Computed values

We ran PBE+D3 on NOCl2 [P2_1] and found that its D_calc is 1.82 g/cm^3.
When Sc3CrN4 [Pm-3m] is calculated with PBE, the maximum local moment m_max is 2.31 μB, the saturation magnetisation μ_0M_s is 0.00 T and the E(lowest non-FM order) − E(FM) is -203 meV per magnetic atom.
When YCl3 [C2/m] is calculated with PBE, the formation energy per atom is -2.4 eV atom⁻¹. As measured, it has a formation enthalpy of -1000 kJ/mol, or -2.5911 eV/atom (single crystal, 298 K).
We ran PBE on CrF3 [Pm-3m] and found that its D_calc is 3.22 g/cm^3, its energy above the convex hull of competing phases is 19 meV/atom and its cohesive energy is 4.53 eV atom⁻¹. Experiment gives CrF3 (R-3c) a density of 3.8 g/cm³ (288 to 298 K) and a cohesive energy of 4.35 eV per atom (heats of formation).
We ran r²SCAN+rVV10 on AgCuI2 [P-42m] and found that its D_calc is 6.22 g/cm^3, its energy above the convex hull of competing phases is 29 meV/atom and its cohesive energy is 2.75 eV atom⁻¹.
We ran r²SCAN+rVV10 on LiCu3Se3 [Pmmn] and found that its formation energy per atom is -0.4 eV atom⁻¹.
We ran PBE on LiCoAsO4 [Pc] and found that its magnetic moment per atom is 0.0 μB/atom.
When AuICl [Ibam] is calculated with HSE06, the computed energy band gap is 1.1 eV.
When Ag2HgGeTe4 [I-4] is calculated with r²SCAN+rVV10, the D_calc is 6.55 g/cm^3 and the cohesive energy is 2.73 eV atom⁻¹.
When NiMoF6 [R-3] is calculated with r²SCAN, the computed energy band gap is 0.6 eV.
We ran r²SCAN on BeCo2O4 [Fd-3m] and found that its B0 is 247 GPa.
We ran r²SCAN on Na2Zn3O4 [C2/m] and found that its magnetic moment per atom is 0.0 μB/atom.
We ran r²SCAN on LuCuS2 [P3m1] and found that its cell volume per atom is 19 Å³ per atom. Experiment gives LuCuS2 (Pnma) a volume of 20.06 Å³/atom (diffraction).
When La5Ni4P5 [R-3m] is calculated with PBE, the D_calc is 6.31 g/cm^3, the energy above the convex hull of competing phases is 10 meV/atom, the cohesive energy is 5.35 eV atom⁻¹ and the D(EF) is 0.37 per eV per atom.
When CsAgCdSe2 [Cmme] is calculated with r²SCAN+rVV10, the cell volume per atom is 30 Å³ per atom.
When BaAl3 [Cmcm] is calculated with r²SCAN, the cell volume per atom is 26 Å³ per atom.